DFT results

ZrAgIn [No. 216] was studied in HSE06 (remark: doubtful: the gap is so narrow that the bands may be crossed or inverted), where its calculated E$_{gap}$ equals 0.13 eV.
Within PBEsol, HgTe [No. 154] ((11$\bar{2}$0) biaxial strain, ε = +1%) is found to have a calculated E$_{gap}$ of 0.34 eV. Experiment gives unstrained HgTe (phase not stated) a band gap of 0.0 eV (zero-gap material).
Within HSE06, Na$_4$SiCN$_4$ [No. 12] is found to have a calculated E$_{gap}$ of 2.20 eV.
Within PBE0, Zn2ScNO2 [Cmc21] is found to have a calculated E$_{gap}$ of 4.13 eV.
MgBi$_2$O$_6$ [No. 162] was studied in HSE06, where its calculated E$_{gap}$ equals 1.76 eV. When MgBi2O6 (trirutile, P42/mnm) is measured, the band gap is 1.66 eV (powder, UV-Vis diffuse reflectance).
RhIrCu$_6$ [No. 123] was studied in HSE06, where its calculated E$_{gap}$ equals 0.00 eV.
Within r²SCAN+D3(BJ), Mg$_6$Te$_5$S [No. 6] is found to have a calculated E$_{gap}$ of 2.60 eV.
Within HSE06, Pb$_3$Sn$_3$S$_4$Se$_2$ [No. 156] is found to have a calculated E$_{gap}$ of 0.43 eV.
Within optB88-vdW, NbWRuC$_3$ [No. 8] is found to have a calculated E$_{gap}$ of 0.00 eV.
Within AM05, Ti$_5$Cr [No. 65] is found to have a calculated E$_{gap}$ of 0.00 eV.
V$_2$CSn [No. 194] (same cell size and shape as V$_2$CGe) was studied in LDA, where its calculated E$_{gap}$ equals 0.00 eV.
cubic spinel Ge$_3$N$_4$ (uniaxial [001] strain of +2%) was studied in GW (G₀W₀@HSE06), where its calculated E$_{gap}$ equals 3.45 eV.
Within PBEsol, Sr$_3$Al [No. 123] is found to have a calculated E$_{gap}$ of 0.00 eV.
Sn3C2Ge [Imm2] was studied in HSE06, where its calculated E$_{gap}$ equals 0.00 eV.
CdZnSc4O8 [F-43m] was studied in CAM-B3LYP, where its calculated E$_{gap}$ equals 7.96 eV.
Ta2WMoP4 [Pmm2] was studied in HSE06, where its calculated E$_{gap}$ equals 0.00 eV.